Computed values

Crystal	Symmetry	System	Theory	Result	measured
6H-BaRuO₃	-	-	DFT-r2SCAN	average volume per atom 13.4 Å³/atom	BaRuO3 (R-3m): volume 13.78 Å³/atom (diffraction)
Mg₂CdSe₃	Cc, #9	neutral Cd vacancy	r²SCAN+rVV10	vacancy-induced Δμ_tot 0.00 μ_B	-